We ran DFT (r2SCAN) on Fe3Co2Pt6Ni (space group No. 38) (pressurized to 4.5 GPa) and found that its total magnetic moment per atom is 1.4 Bohr magnetons per atom.
When VWFe4 (space group No. 216) is calculated with SCAN, the total magnetic moment per atom is 1.6 Bohr magnetons per atom.
We ran hybrid DFT (HSE06) on MnPd3Co3Pt (space group P4mm) (on the lattice of MnFe3Co3Pt) (remark: doubtful: it relaxed to a cell whose proportions differ from the given one's by over 8%) and found that its total magnetic moment per atom is 1.4 Bohr magnetons per atom.
We ran GAM on Ni7Cd (space group No. 225) and found that its total magnetic moment per atom is 0.5 Bohr magnetons per atom.
We ran DFT (r2SCAN) on Pd2Fe3Co2 (space group Imm2) (remark: doubtful: it relaxed to a cell whose proportions differ from the given one's by over 8%) and found that its total magnetic moment per atom is 1.9 Bohr magnetons per atom.
We ran sX-LDA on HfZrMoTiO8 (space group No. 16) ([010] axis strained uniaxially by +1.6%) and found that its total magnetic moment per atom is 0.2 Bohr magnetons per atom.
We ran DFT (LDA) on TaCo4Cu (space group No. 216) (remark: doubtful) and found that its total magnetic moment per atom is 0.2 Bohr magnetons per atom.
When Hf4VSSe9 (space group No. 156) is calculated with r2SCAN+D3(BJ), the total magnetic moment per atom is 0.1 Bohr magnetons per atom.
When CaCrRh2 (space group No. 123) is calculated with DFT (LDA), the total magnetic moment per atom is 0.4 Bohr magnetons per atom.
We ran PBEsol+SOC on L21 TaCo2Al (remark: doubtful: the smearing may have much effect on the result) and found that its total magnetic moment per atom is 0.5 Bohr magnetons per atom. As measured, TaCo2Al (Fm-3m) has a saturation moment per atom of 0.375 μB (L2_1).
When paramontroseite vanadium dioxide (ε_biax = -2.4% in the (010) plane) is calculated with hybrid DFT (HSE06), the total magnetic moment per atom is 0.3 Bohr magnetons per atom.
We ran hybrid DFT (HSE06) on VNiSb (space group No. 194) and found that its total magnetic moment per atom is 0.6 Bohr magnetons per atom.
We ran DFT (LDA) on TiCo2Sn (space group No. 123) (ε_biax = -0.5% in the (001) plane) and found that its total magnetic moment per atom is 0.3 Bohr magnetons per atom. As measured, unstrained TiCo2Sn (L2_1 Heusler, Fm-3m) has a saturation moment per atom of 0.5 μB.
We ran DFT (r2SCAN) on Ni7Ir (space group No. 123) and found that its total magnetic moment per atom is 0.7 Bohr magnetons per atom.
When CoPtPdCu (space group P4mm) (spins 120° spiral) is calculated with DFT (PBEsol), the total magnetic moment per atom is 0.0 Bohr magnetons per atom.
When Mn2Te (space group No. 63) is calculated with HISS (remark: not the ground state), the total magnetic moment per atom is 2.6 Bohr magnetons per atom.
We ran rVV10 on Fe2Ni9Sn (space group P4/mmm) and found that its total magnetic moment per atom is 0.9 Bohr magnetons per atom.
When MnPt9Au2 (space group No. 123) ((100) in-plane biaxial strain of +1.5%, no out-of-plane cell relaxation) is calculated with optB88-vdW, the total magnetic moment per atom is 0.4 Bohr magnetons per atom.
We ran DFT (r2SCAN) on K2MnGeF6 (space group No. 148) (ε_biax = -2% in the (0001) plane) and found that its total magnetic moment per atom is 0.5 Bohr magnetons per atom.
We ran DFT (r2SCAN) on Sc3Ag3VTe8 (space group No. 166) and found that its total magnetic moment per atom is 0.1 Bohr magnetons per atom.
When TmMg3 (space group No. 221) is calculated with DFT (LDA), the total magnetic moment per atom is 0.3 Bohr magnetons per atom.
When RuAg2CuO4 (space group P2/m) is calculated with hybrid DFT (HSE06) (remark: doubtful), the total magnetic moment per atom is 0.1 Bohr magnetons per atom.
We ran TM on Fe3CoPd2Ni6 (space group No. 99) (ε_biax = +1.5% in the (110) plane) and found that its total magnetic moment per atom is 1.3 Bohr magnetons per atom.
When VMnSe5 (space group P21/m) (on the lattice of NbMnSe5) is calculated with r2SCAN+rVV10, the total magnetic moment per atom is 0.6 Bohr magnetons per atom.
We ran r2SCAN+D3(BJ)-ATM on W3VS6Se2 (space group No. 156) (pressurized to 4 GPa) and found that its total magnetic moment per atom is 0.1 Bohr magnetons per atom.
When PtCo3Ga4 (space group R3) (on the lattice of PtPd3Ga4) is calculated with LAK, the total magnetic moment per atom is 0.5 Bohr magnetons per atom.
We ran SOGGA on MnGaGe (space group P4/nmm) (+1% biaxial strain in the (001) plane) and found that its total magnetic moment per atom is 0.6 Bohr magnetons per atom. As measured, unstrained MnGaGe (P4/nmm) has a saturation moment per atom of 0.5533 μB (4.2 K, saturation magnetization).
We ran TM on Fe2InSi (space group No. 123) (opposite spins on successive (100) layers) and found that its total magnetic moment per atom is 0.0 Bohr magnetons per atom.
When HfVSnS6 (space group No. 156) (FM) is calculated with mTASK, the total magnetic moment per atom is 0.1 Bohr magnetons per atom.
When Co4Rh (space group No. 87) (pressurized to 4 GPa) is calculated with DFT (LDA), the total magnetic moment per atom is 1.2 Bohr magnetons per atom.
When Mo7Co (space group No. 229) is calculated with DFT (PBEsol), the total magnetic moment per atom is 0.2 Bohr magnetons per atom.
When MnWCr4 (space group Pmma) is calculated with TM, the total magnetic moment per atom is 0.5 Bohr magnetons per atom.